Formula & Space group & System & expt. & Theory & Remark & Result \\
\hline
TaIrRhZn & I-4m2 & +1.5% uniaxial strain along [001] & - & DFT-PBEsol & without LO-TO splitting & highest phonon wavenumber at q = 0 (without LO–TO splitting) 204 cm-1 \\
CaCuFTe & P4/nmm & +1.5% (001) biaxial strain, out-of-plane dimension fixed & - & hybrid DFT (HSE06) & - & calculated direct gap Eg,dir 2.497 eV; elastic strain energy 3.691 meV atom⁻¹; average of the two in-plane principal stresses (tension taken as positive) 1.988 GPa \\
AgBr6LiTe & R3 & - & - & HSE06+D3 & - & atomic volume 30 Å³/atom \\
As2B4PSb & R3m & +1% isotropic strain within the (11-20) plane & - & DFT (r2SCAN) & without LO-TO splitting & highest phonon wavenumber at q = 0 (without LO–TO splitting) 762 cm-1 \\
Ag2ScY3 & P4/mmm & - & - & DFT (r2SCAN) & - & ab-plane electron-phonon resistivity at room temperature 41.47 uOhm cm; phonon-limited electrical resistivity ρc at room temperature 154.6 uOhm cm; λep 0.449; electronic mean free path at room temperature 3.357 nm \\
Ni2Si2Y & I4/mmm & - & volume 14.97 Å³/atom (diffraction) & DFT (LDA) & - & atomic volume 14 Å³/atom \\
MnCu & P4/mmm & - & - & optB88-vdW & - & magnetization M 0.0 Bohr magnetons per atom \\
CuNbO6V & P1 & - & - & PBEsol+SOC & doubtful: the cell and its end members may not have kept one structure & mixing energy relative to CuV2O6 and CuNb2O6 in the P-1 structure 33.65 meV atom⁻¹ \\